When Na2AgI3 (P-3m1) (-0.8% biaxial strain in the (0001) plane) is calculated with GGA-PBEsol, the unit-cell edge length a is 4.387 Å, the lattice parameter c is 10.94 Å, the ρ_calc is 4.870 g/cm^3, the average nearest-neighbor distance is 3.090 Å, the minimum distance from I to its nearest neighbors is 3.014 Å and the distance from I to its farthest first-shell neighbor is 3.186 Å.
As measured, GdTaO4 (P2/c) has a = 5.17 Å (on the paper's own axes). We ran GGA-PBEsol on GdTaO4 (P2/c) and found that its unit-cell edge length a is 5.155 Å, its b lattice parameter is 5.476 Å, its lattice parameter c is 5.336 Å, its ρ_calc is 8.933 g/cm^3, its average nearest-neighbor distance is 1.986 Å and its β angle of the conventional unit cell is 96.99 °.
When Cr4V2Si5 (Ibam) is calculated with GGA-PBE, the unit-cell edge length a is 7.361 Å, the b lattice parameter is 15.53 Å and the lattice parameter c is 4.736 Å.
When SrCaCu2O4 (P4/mmm) is calculated with GGA-PBEsol, the unit-cell edge length a is 3.854 Å, the lattice parameter c is 6.566 Å, the ρ_calc is 5.427 g/cm^3, the average nearest-neighbor distance is 2.079 Å, the minimum distance from Ca to its nearest neighbors is 2.475 Å and the distance from Ca to its farthest first-shell neighbor is 2.475 Å.